DFT (PBE) gives Ca3LaBi3 in #161 an energy of formation of -0.95 eV/atom. DFT (r2SCAN) gives NaFe2O4 in #2 a net moment of 0.00 μB/atom. DFT (PBE) predicts that cesium trichlorostannate in #186 has a net moment of 0.00 μB/atom. DFT (r2SCAN) gives Mn4Si in #63 a largest atomic moment of 3.33 μB, a magnetisation of 0.00 T, a size of the spin polarisation at Fermi level of 0.0 % and a lead of parallel spins over the best other order of -183 meV per magnetic atom. DFT (r2SCAN) gives Y2BeThO6 in #36 a calculated band gap of 5.03 eV. HSEsol predicts that anticotunnite disodium sulfide has a calculated band gap of 3.21 eV. DFT (r2SCAN) predicts that Ce2IrPt4Si3 in #72 has a density of 12.31 g/cm³, an energy above competing phases of 17 meV/atom, a cohesive energy of 6.33 eV/atom and a states at Fermi level of 0.60 per eV per atom. r2SCAN+rVV10 predicts that Ce3Au3Sb4 in I-43d has a density of 9.71 g/cm³, an energy above competing phases of 6 meV/atom and a cohesive energy of 4.54 eV/atom. DFT (r2SCAN) predicts that LiMn(SO4)F in P-1 has a density of 3.10 g/cm³, an energy above competing phases of 9 meV/atom and a cohesive energy of 4.58 eV/atom. r2SCAN+U predicts that Cs2TlNiF6 in #166 has a density of 5.97 g/cm³ and an energy above competing phases of 40 meV/atom. r2SCAN+rVV10 gives Co2(OH)F3 in #164 a density of 4.54 g/cm³, an energy above competing phases of 2 meV/atom and a cohesive energy of 4.40 eV/atom. DD-r2SCANH with spin-orbit coupling gives LaCuOS in P4/nmm a calculated band gap of 3.11 eV. When it is measured, the band gap is 3.1 eV (298 K). DFT (PBE) gives Tm3Pd4Zn4 in Immm (remark: 4f moments left out) a net moment of 0.00 μB/atom. diffusion Monte Carlo on cohesion (with LDA's fixed nodes) gives Be28Al3C14N3 in #44 a cohesive energy by diffusion Monte Carlo of 5.10 eV per atom. DFT (r2SCAN) gives MgCoSi in #62 a density of 4.50 g/cm³, an energy above competing phases of 11 meV/atom, a cohesive energy of 4.01 eV/atom and a states at Fermi level of 0.53 per eV per atom. hybrid DFT (HSE06) predicts that Ge(OH)2 in #164 has a calculated band gap of 1.57 eV. DFT (PBE) predicts that Tl2MnVCl6 in #225 has an energy of formation of -1.09 eV/atom. DFT (r2SCAN) predicts that tetragonal uranium disilicide has a net moment of 0.00 μB/atom. r2SCAN+U predicts that Ca3CoMnO6 in #15 has a net moment of 0.00 μB/atom. hybrid DFT (HSE06) gives LiLu2SbO6 in #14 an energy of formation of -2.69 eV/atom. r2SCAN+rVV10 gives FeSi-type OsSi in P213 a volume of 13.4 Å³/atom. Experiment gives OsSi (P213) a volume of 13.22 Å³/atom (diffraction). DFT (r2SCAN) predicts that LaNiAc2O6 in P2/m has a calculated band gap of 0.93 eV. HSE06+D3 gives HfSCl in #59 an energy of formation of -1.84 eV/atom. DFT (PBEsol) gives K3Ni6Ge2P4 in #8 a volume of 19.2 Å³/atom. spin-polarised G0W0 from HSE06 gives CdVF4 in #14 (start: HSE06) a margin from the conduction edge up to the lowest empty d level by G0W0 from HSE06 of 3.96 eV. r2SCAN+U gives potassium hexafluoromanganate in #225 a calculated least direct gap of 4.13 eV. r2SCAN+U gives Ni4FeO5 in #12 an energy of formation of -1.27 eV/atom. DFT (r2SCAN) predicts that wolframite-type iron(III) vanadate has a volume of 9.8 Å³/atom. As measured, FeVO4 (Cmcm) has a volume of 11.86 Å³/atom (diffraction). DD-RSH-CAM with spin-orbit coupling gives CuPS3 in C222 a calculated excess of the least direct gap over the band gap by DD-RSH-CAM of 0.24 eV. DFT (r2SCAN) gives boron orthophosphate in #1 a volume of 10.4 Å³/atom. Experiment gives BPO4 (P3121) a volume of 9.48 Å³/atom (diffraction). DFT (r2SCAN) gives W2Re2C3 in #166 a shear modulus of 260 GPa and a Young's modulus of 644 GPa. DFT (PBE) gives Y5Re2O12 in #12 an energy of formation of -2.92 eV/atom.